We ran r2SCAN on cubic NaPbI3 (#221) and found that its CBM effective mass is 0.18 m_0. We ran PET-OMat-S (machine-learned potential) on Co3NiCu3Ag (P-6m2) and found that its VRH shear modulus G is 58.36 GPa, its Young's modulus (Voigt–Reuss–Hill average) is 155.3 GPa, its single-crystal elastic constant C11 is 243.5 GPa, its single-crystal elastic constant C12 is 121.6 GPa, its single-crystal elastic constant C13 is 93.50 GPa and its single-crystal elastic constant C33 is 269.1 GPa. When rutile stannic oxide is calculated with LDA, the average volume per atom is 11.7 Å3/atom. Experimentally, it has a volume of 11.91 Å³/atom (diffraction). When orthorhombic MnFe2Co (#65) is calculated with PBEsol, the theoretical band gap is 0.00 eV. When rhombohedral Li4TaCo3O8 (#166) is calculated with LAK (remark: doubtful: the gap is so narrow that the bands may be crossed or inverted), the theoretical band gap is 0.05 eV. When Na3ZnYSe4 (P-43m) is calculated with PBE, the wavenumber of the lowest-lying optical phonon at the Brillouin zone centre (negative if imaginary) is 18.08 cm-1. When trigonal Pd3AuCuSn (#156) is calculated with PBE, the ρλ along the c-axis is 14.60 10⁻¹⁶ Ω m². When murashkoite (iron(III) phosphide) is calculated with PBEsol, the maximum atom-resolved spin moment is 0.582 μB. In the lab, it shows an ordered moment of 0.37 μB (for Fe, 4.2 K, Fe II site).